First-principles data

SnGeF2I2 in R-3m by rev-vdW-DF2 → ρ 5.328 g/cc, average nearest-neighbor distance 2.772 Å, lattice constant a 3.982 Å, lattice parameter c 32.89 Å, mean Sn-site bond distance (CN = 6) 3.136 Å
YInN2 in C2/m, C2/m order by DFT-PBEsol → ρ 7.125 g/cc, average nearest-neighbor distance 2.346 Å, lattice constant a 17.45 Å, lattice constant b 3.378 Å, lattice parameter c 5.801 Å, β angle of the conventional unit cell 108.6 deg
matlockite-type BaFCl in P4/nmm by DFT-PBEsol → ρ 4.665 g/cc, average nearest-neighbor distance 2.815 Å, lattice constant a 4.358 Å, lattice parameter c 7.188 Å, mean Ba-site bond distance (CN = 4) 2.634 Å; vs experimental value: density 4.51 g/cm³ (tetragonal, 291 K), a = 4.391 Å (PbFCl type)
VB in Fm-3m by DFT (LDA) → ρ 5.482 g/cc, average nearest-neighbor distance 2.107 Å, lattice constant a 4.214 Å, mean B-site bond distance (CN = 6) 2.107 Å; vs experimental value: VB (Cmcm): density 5.6 g/cm³
bct Sn in I4/mmm by DFT-PBE → ρ 7.099 g/cc, average nearest-neighbor distance 3.321 Å, lattice constant a 3.630 Å, lattice parameter c 4.215 Å, mean Sn-site bond distance (CN = 12) 3.424 Å; vs experimental value: a = 3.182, c = 5.831 Å (diffraction); Sn (β (white, body-centred tetragonal), I41/amd): density 7.29 g/cm³
La2ZnSnO6 in Fm-3m by DFT-PBEsol → ρ 7.249 g/cc, average nearest-neighbor distance 2.160 Å, lattice constant a 7.996 Å, mean Sn-site bond distance (CN = 6) 2.006 Å
Li2Be2CTe in P4mm, at 10 GPa by DFT-PBE → ρ 4.149 g/cc, ΔV/V -12.80 %
AgReO4 scheelite by DFT-PBE → ρ 6.617 g/cc, lattice constant a 5.575 Å, lattice parameter c 11.57 Å, mean Ag-site bond distance (CN = 8) 2.657 Å; vs experimental value: density 7.05 g/cm³ (298 K), a = 5.377, c = 11.801 Å (295 K, neutron powder diffraction)
Mg2Hg3STe4 in Cm by DFT-PBE → ρ 5.942 g/cc, average nearest-neighbor distance 2.731 Å, lattice constant a 15.07 Å, lattice constant b 4.563 Å, lattice parameter c 11.16 Å, β angle of the conventional unit cell 119.7 deg
Na2LiAs3S6 in P2/m by DFT-PBE → ρ 3.504 g/cc, average nearest-neighbor distance 2.528 Å, lattice constant a 6.413 Å, lattice constant b 3.767 Å, lattice parameter c 9.229 Å, β angle of the conventional unit cell 92.34 deg
Sn2FeNbO6 in Pmm2 by DFT-PBE → ρ 5.544 g/cc, average nearest-neighbor distance 1.965 Å, lattice constant a 3.822 Å, lattice constant b 7.816 Å, lattice parameter c 4.834 Å, mean Sn-site bond distance (CN = 12) 2.909 Å
LiIn in Pm-3m by DFT-r2SCAN → ρ 5.342 g/cc, average nearest-neighbor distance 2.908 Å, lattice constant a 3.357 Å, minimum distance from In to any other atom 2.908 Å; vs experimental value: LiIn (Fd-3m): density 5.158 g/cm³ (single crystal, 293 K)